DFT results

When TaNbN2 [Imm2] is calculated with DFT (r2SCAN), the density of electronic states g(E) within roughly 0.2 eV on either side of the Fermi level is 0.042 states/eV per atom.
When In₅GaP₃Sb₃ [P3m1] is calculated with DFT (PBEsol), the formation energy from the elements is -0.10 eV/atom.
We ran DFT (LDA) on RbAlAsH [P6₃mc] (at the lattice parameters of RbAlPH) and found that its theoretical bandgap is 1.65 eV.
We ran vdW-DF3-opt2 on C₆H₃Br₃ [C2/c] and found that its theoretical bandgap is 3.13 eV.
When HfRhPdZn [I-4m2] is calculated with PET-OMat-S (machine-learned potential) (remark: without LO-TO splitting), the ω_max(Γ) is 179 cm^-1.
We ran DFT (r2SCAN) on ZnBi₂O₆ (zinc bismuth oxide) [Pnnm] and found that its conduction-band effective mass is 0.87 mₑ.
When Ti₂Pd₂GaSb (titanium palladium gallium antimonide) [Ama2] (under 5 GPa pressure) is calculated with DFT (PBEsol), the theoretical minimum direct energy gap is 0.621 eV.
We ran DFT (r2SCAN) on Au₆In₅ intermetallic [C2/m] (-4.5% [100] uniaxial strain) and found that its density of electronic states g(E) within roughly 0.4 eV on either side of the Fermi level is 0.321 states/eV per atom, its total energy per atom referenced to zero strain is 8.707 meV per atom and its σ (uniaxial, tension positive) is -2.864 GPa.
We ran v2-sregTM on BAl3PSb3 [R3m] and found that its density of electronic states g(E) within roughly 0.2 eV on either side of the Fermi level is 0.086 states/eV per atom.
When Ti₂Cu₃Ni intermetallic [Cmmm] is calculated with BLYP (remark: doubtful: it includes the strain energy of another functional's geometry), the formation energy from the elements is 0.00 eV/atom.
When Ir₂AgRu₄ intermetallic [Imm2] is calculated with DFT (PBEsol), the theoretical bandgap is 0.00 eV.
When MAX-phase Zr₂InN (+1% [0001] uniaxial strain, lateral dimensions fixed) is calculated with HISS, the density of electronic states g(E) within roughly 0.2 eV on either side of the Fermi level is 0.344 states/eV per atom, the total energy per atom referenced to zero strain is 1.475 meV per atom and the σ (uniaxial, tension positive) is 2.390 GPa.
We ran rev-vdW-DF2 on RhTeBr [C2/m] and found that its theoretical bandgap is 0.41 eV.
We ran DFT (r2SCAN) on Sr₂Ti₂Sb₂OF₂ [I4/mmm] and found that its a-axis lattice constant is 4.105 angstrom, its c-axis lattice parameter is 21.08 angstrom, its ρ is 5.315 g/cc and its ⟨dNN⟩ is 2.428 angstrom. In the lab, it shows a = 4.109 Å.
We ran DFT (r2SCAN) on SbB₄N₅ [I4̄] and found that its wavenumber of the lowest-lying optical phonon at the Brillouin zone centre (negative if imaginary) is -50.95 cm^-1.
We ran PET-MAD-S 1.6 (machine-learned potential) on Li2CuAsS4 [Pc] (remark: without LO-TO splitting) and found that its ω_max(Γ) is 406 cm^-1.
We ran DFT (PBEsol) on Y₅SiSe₄ [I4/m] and found that its formation energy from the elements is -1.72 eV/atom.
When Zr₂VAu intermetallic [P4/mmm] is calculated with MACE-MPA-0 (machine-learned potential), the cell volume per atom is 19.2 A^3/atom.
When L10 TiRh is calculated with DFT (PBEsol), the cell volume per atom is 14.4 A^3/atom. In experiments on it, the volume is 14.95 Å³/atom (diffraction).
We ran AM05 on Li₂BaCd₂Ge₂ (lithium barium cadmium germanide) [R3̄m] (-2% [11̄00] uniaxial strain) and found that its density of electronic states g(E) within roughly 0.2 eV on either side of the Fermi level is 0.261 states/eV per atom.
We ran MACE-MPA-0 (machine-learned potential) on RuPt2AgRh4 [R-3m] and found that its cell volume per atom is 15.5 A^3/atom.
We ran DFT (PBEsol) on BaYPt₄ intermetallic [F4̄3m] (remark: without LO-TO splitting) and found that its ω_max(Γ) is 215 cm^-1.
When Mg₂CuScS₄ (magnesium copper scandium sulfide) [I4̄2m] is calculated with PBE0, the theoretical minimum direct energy gap is 4.156 eV.
We ran hybrid DFT (HSE06) on Cs2Rb2KCuSb2 [R-3m] (-1% biaxial strain in the (10-10) plane) and found that its theoretical minimum direct energy gap is 1.504 eV, its total energy per atom referenced to zero strain is 0.762 meV per atom and its direction-averaged in-plane stress σip (positive for tension) is -0.263 GPa.